At the r²SCAN level, AgZn5C3 (space group Pmc21, orthorhombic) shows a V/N of 13.2 Å³/atom.

According to r²SCAN+rVV10, AgSn2As3 (space group Cc, monoclinic) has a V/N of 27.4 Å³/atom.

According to r²SCAN, InGe3N5 (space group Pm, monoclinic) has a V/N of 13.1 Å³/atom.

At the r²SCAN+rVV10 level, La2PNSe4 (space group P21, monoclinic) shows a V/N of 24.1 Å³/atom.

At the r²SCAN+rVV10 level, BiZn2Mn2AlTe4 (space group R3m, rhombohedral) shows a V/N of 30.0 Å³/atom.

According to r²SCAN, gamma′-V2O5 has a V/N of 13.8 Å³/atom. When V2O5 (Pmmn) is measured, the volume is 12.91 Å³/atom (diffraction).

At the r²SCAN level, AlRhZrO5 (space group Pc, monoclinic) shows a V/N of 10.4 Å³/atom.

At the r²SCAN+rVV10 level, Ta3Se4 (space group Pnnm, orthorhombic) shows a V/N of 19.4 Å³/atom.